Calculated properties

When Cs$_{2}$CaCd$_{2}$Se$_{4}$ (space group C2/m) ((010)-plane biaxial strain: -1%) is calculated with PET-OMAD-S (machine-learned potential), the average volume per atom is 30.4 Å^3/atom.
When Ti$_{2}$Ga (space group P-62m) is calculated with optPBE-vdW, the average volume per atom is 16.7 Å^3/atom. When Ti2Ga (P63/mmc) is measured, the volume is 16.15 Å³/atom (diffraction).
We ran r²SCAN on ZnMoN$_{2}$ (space group P6$_{3}$/mmc) (+1.5% biaxial strain in (10-10), no Poisson relaxation) and found that its strain-induced change in total energy is 8.456 meV atom⁻¹ and its mean in-plane stress (negative in compression) is 8.873 GPa.
When NaKSe (space group R-3m) is calculated with mTASK, the theoretical bandgap energy is 5.23 eV.
We ran HSE on AgBO2 (space group C2/m) and found that its average volume per atom is 12.7 Å^3/atom.
We ran optB88-vdW on Nb$_{3}$C$_{2}$ (space group P4/mbm) (constrained to the Nb$_{3}$B$_{2}$ lattice) and found that its mean density of states in a window of roughly ±0.2 eV centred on E$_{F}$ is 0.490 states/eV per atom.
We ran r2SCAN+D3(BJ) on In$_{2}$TeS$_{4}$ (space group C2/m) ((001)-plane biaxial strain: -1.5%) (remark: without LO-TO splitting) and found that its highest-frequency Γ mode without LO–TO splitting is 356 cm⁻¹.
When InAl$_{2}$GaP$_{2}$Bi$_{2}$ (space group Amm2) is calculated with optB86b-vdW (remark: doubtful: it includes the strain energy of another functional's geometry), the excess enthalpy over a mechanical mixture of Amm2 InGa$_{3}$P$_{2}$Bi$_{2}$ and Amm2 InAl$_{3}$P$_{2}$Bi$_{2}$ is 1.470 meV atom⁻¹.
We ran PBE0 on chalcopyrite ZnSnN$_{2}$ (space group I-42d) and found that its theoretical direct band gap is 1.817 eV.
We ran HSE on BaPt (space group P6$_{3}$/mmc) and found that its theoretical bandgap energy is 0.00 eV.
We ran HSE on PbGe5Si2 (space group Pmm2) (remark: doubtful) and found that its theoretical bandgap energy is 0.40 eV.
We ran GGA-PBEsol on InTaO$_{4}$ (space group Cmmm) (-1% [100] uniaxial strain) and found that its wavenumber of the lowest-lying optical phonon at the Brillouin zone centre (negative if imaginary) is 25.91 cm⁻¹, its directionally averaged lattice thermal conductivity κ$_{L}$ at room temperature is 9.896 W/(m K) and its average κ$_{L}$ at room temperature (isotopically pure) is 9.903 W/(m K).